1. Hf1 O2 [Pmn2_1, orthorhombic], (100) facet, t_film = 8.5 Å: HSE12 E_vac − E_CBM 1.56 eV; vs expt.: Hf1 O2 (phase not stated): electron affinity 2.5 eV
2. Hf1 N6 Ti1 Zr4 [P3m1, trigonal], point defect Se_N (site 1 of 6), 1 of 18 replaced: r²SCAN a 3.245 angstrom, unit-cell edge length c 15.82 angstrom, average of the 6 shortest interatomic distances from the doping site 2.550 angstrom, atomic volume change ΔΩ/Ω_0 3.889 %
3. Al1 Te2 Zr6 [P31m, trigonal], neutral point defect Te_i, 27-atom cell, chemical potentials of the pure elements: PET-OMAD-S (machine-learned potential) formation energy E_f 3.07 eV
4. In4Bi3 [R-3], neutral C interstitial, 28-atom cell: LDA density of electronic states g(E) within roughly 0.4 eV on either side of the Fermi level 0.468 states/eV per atom
5. Y3Si4 [Cmcm], Ge substituting for Si (next to 2 Si), 1 in 16: HSE06 density of electronic states g(E) within roughly 0.4 eV on either side of the Fermi level 0.285 states/eV per atom
6. F1 Se1 Y1 [P4/nmm, tetragonal], (100) facet, t_film = 11.5 Å: LDA E_vac − E_CBM 4.05 eV
7. Ca2 Ge1 Zn3 [Pmc2_1, orthorhombic], (110) facet, t_film = 7.6 Å: r2SCAN+SOC (remark: doubtful: it includes the strain energy of another functional's geometry) E_surf 1.17 J/m^2
8. Sc1 Se4 Y4 [I4/m, tetragonal]: PBEsol formation energy -1.59 eV/atom
9. Ge1 O6 Pd2 [C2/m, monoclinic]: PBEsol calculated bandgap 1.19 eV
10. Al1 As2 In2 N1 [P3m1, trigonal], (11-20) facet, t_film = 7.9 Å: SG4 VBM depth below vacuum 4.95 eV
11. RuAl2 [Fddd], Ti substituting for Ru, 1 in 8: LDA (remark: doubtful: it includes the strain energy of another functional's geometry) substitutional energy 2.67 eV
12. Be1 Cd3 S4 [P-43m, cubic], point defect As_S, 1 of 16 replaced: HSE06 calculated maximum bandgap in the neighbourhood of the Fermi energy 2.008 eV, calculated energy of the lowest unoccupied state relative to the highest occupied state 0.000 eV
13. Ni7 Zn1 [Fm-3m, cubic], point defect Co_Ni (next to 12 Ni), 1 of 28 replaced: PBEsol density of electronic states g(E) within roughly 0.4 eV on either side of the Fermi level 1.264 states/eV per atom, degree of spin polarisation around E_F -44.93 %, total spin moment m_s of the cell 14.23 μ_B, largest single-site spin moment (m_max) 1.684 μ_B
14. Ga1 In1 Li2 Se4 [I-4, tetragonal], neutral point defect Ga_Li (site 1 of 2), 40 atoms/cell: AM05 calculated maximum bandgap in the neighbourhood of the Fermi energy 1.194 eV, calculated energy of the lowest unoccupied state relative to the highest occupied state 0.727 eV
15. Sc2PdAg [P4/mmm]: PET-MAD-S 1.6 (machine-learned potential) incompressibility 88 GPa
16. Au1 P1 Se4 [P-1, triclinic], point defect Ge_P, 1 of 6 replaced: r2SCAN+D3(BJ) a 5.937 angstrom, length of lattice vector b 7.261 angstrom, unit-cell edge length c 8.262 angstrom, average of the 4 shortest interatomic distances from the doping site 2.355 angstrom, atomic volume change ΔΩ/Ω_0 -0.211 %
17. MnCuGa [P-6m2], (11-20) surface, 6.1 Å film: PBEsol+SOC E_surf 1.70 J/m^2
18. Al2 Ga1 N3 [Cc, monoclinic], (010) facet, t_film = 9.4 Å: HSE06 calculated lowest direct band-gap energy E_dir 3.727 eV; vs expt.: Al2 Ga1 N3 (alloy, P63mc): band gap 4.87 eV (film, optical transmittance and reflectance)
19. Al3 As4 Ga1 [Cm, monoclinic], neutral point defect Al_As (site 1 of 8), 32 atoms/cell: r²SCAN average outward displacement of the defect's nearest neighbors 0.105 angstrom, greatest distance moved by any host atom 0.143 angstrom
20. Ca2 Cu1 La1 [P4mm, tetragonal], (110) facet, t_film = 10.2 Å: vdW-DF3-opt1 work function Φ 3.00 eV
21. S2 Sb2 Te1 [R3m, rhombohedral], two-dimensional crystal, 2-layer stack: PBEsol+D3(BJ) (remark: doubtful: the gap is so narrow that the bands may be inverted) m_h* (harmonic average over directions) 0.744 m0
22. Bi1 In1 Sn1 [I4mm, tetragonal], (100) facet, t_film = 5.4 Å: HSE06 (remark: doubtful) work function Φ 3.82 eV
23. Al3 Co2 Zn1 [P4/mmm, tetragonal], (110) facet, t_film = 6.1 Å: PBEsol density of electronic states g(E) within roughly 0.2 eV on either side of the Fermi level 0.658 states/eV per atom, largest single-site spin moment (m_max) 0.388 μ_B
24. Au3AgSn3 [R-3], (10-11) surface, 12.9 Å film: r2SCAN+SOC density of electronic states g(E) within roughly 0.2 eV on either side of the Fermi level 0.425 states/eV per atom